First-principles data

SevenNet-l3i5 (machine-learned potential) predicts that WPt (No. 51) has a lowest optical-branch frequency at the BZ center (negative for an imaginary mode) of 45.65 1/cm.
DFT-PBEsol gives Li2TaSbO6 (No. 146) a reciprocal of the direction-averaged inverse hole effective mass of 1.991 m_e.
PBE+U predicts that HfTi2GeO8 (Imm2) has an electron effective mass m* of 0.80 m_e.
DFT-PBEsol predicts that MgZn2SeTe2 (No. 44) ((001) biaxial strain, ε = -1.6%) has a cell parameter a of 4.185 Å, a cell parameter along the b axis of 4.218 Å, a c of 18.47 Å, a D_calc of 4.984 g/cm^3, a mean nearest-neighbour (NN) spacing of 2.562 Å and a shortest Te–X distance (X in the first shell) of 2.607 Å.
PET-OMAD-S (machine-learned potential) gives Ag2Cd (No. 139) ((001) biaxial strain, ε = -0.75%) a V/N of 17.6 A^3/atom.
PET-MAD-S 1.6 (machine-learned potential) gives Hf5CN4 (No. 166) ((0001) biaxial strain, ε = -2.4%) a V/N of 11.5 A^3/atom.
DFT (LDA) gives In3Ga3WO12 (No. 146) a reciprocal of the direction-averaged inverse hole effective mass of 4.243 m_e.
r2SCAN+rVV10 predicts that As2S3 (No. 166) has a lowest optical-branch frequency at the BZ center (negative for an imaginary mode) of -35.86 1/cm.
DFT-PBE gives A7 Sb (ε_[0001] = +2.4%, uniaxial) a calculated band gap of 0.00 eV. In experiments on unstrained Sb (amorphous), the band gap is 0.1 eV.
DFT-r2SCAN predicts that HgRuP2 (R3m) (at 1.5 GPa) has a V/N of 20.4 A^3/atom.
DFT-PBE gives Zn3Ga (No. 71) ((001) biaxial strain, ε = -1%) a cell parameter a of 2.584 Å, a cell parameter along the b axis of 4.935 Å, a c of 10.28 Å, a D_calc of 6.735 g/cm^3, a mean nearest-neighbour (NN) spacing of 2.584 Å and a shortest Ga–X distance (X in the first shell) of 2.584 Å.
PBE0@PBE gives HfZrS4 (No. 10) ((100) biaxial strain, ε = -1%) a calculated band gap of 2.20 eV.
DFT-PBE predicts that ferroelectric LiNbO3 (R3c) (started as Cc) (remark: doubtful: it includes the strain energy of another functional's geometry) has a formation energy from the elements of -2.54 eV atom⁻¹. In experiments on it, the formation enthalpy is -1342 kJ/mol (rhombohedral, powder, 298 K, oxide melt solution calorimetry with thermochemical cycle).
PET-OMAD-S (machine-learned potential) predicts that PbTi2SiO8 (No. 156) (3 GPa) has a V/N of 23.5 A^3/atom.
revTPSS gives Sc5InAlN7 (No. 8) (remark: doubtful) an electron effective mass m* of 0.40 m_e.
rev-vdW-DF2 gives LuZn3PAs2 (No. 187) (ε_[0001] = +0.5%, uniaxial) a V/N of 25.6 A^3/atom.
DFT-PBEsol predicts that CoNiCu (No. 44) has a maximum first-shell Cu–neighbour separation r_max of 2.488 Å.
DFT-r2SCAN gives NaBiZr2O6 (No. 99) (remark: doubtful) a reciprocal of the direction-averaged inverse hole effective mass of 1.841 m_e.
DFT (LDA) predicts that MnCoNi2 (No. 216) (lattice fixed to that of PdCoNi2) has a net magnetization of 1.54 μB per atom.
DFT-PBEsol gives ScInN2 (No. 123) (shear strain of +1.12% between the [100] and [001] directions) (remark: without LO-TO splitting) a highest Γ-point phonon frequency of 507 1/cm.
WC predicts that Ca3In (No. 225) ((001)-plane biaxial strain: +2%, cell clamped out of plane) has an average DOS within approximately ±0.2 eV of the Fermi level of 0.669 states/eV per atom, a ⟨vF⟩ of 4.263 10⁵ m/s, a total energy per atom referenced to zero strain of 4.663 meV per atom and a half-trace of the in-plane stress tensor (compression negative) of 1.127 GPa.
DFT-PBEsol predicts that NbOF2 (No. 123) has a formation energy from the elements of -2.81 eV atom⁻¹.
DFT-PBE predicts that NaCuInS3 (No. 44) has a cell parameter a of 3.706 Å, a cell parameter along the b axis of 4.572 Å, a c of 14.37 Å, a D_calc of 4.059 g/cm^3 and a mean nearest-neighbour (NN) spacing of 2.430 Å.
DFT-PBEsol predicts that Pt8Ge3Si5 (No. 8) has a D_calc of 12.94 g/cm^3, a mean nearest-neighbour (NN) spacing of 2.433 Å, a cell parameter a of 11.99 Å, a cell parameter along the b axis of 7.281 Å, a c of 5.641 Å and a β angle of the conventional unit cell of 90.05 °.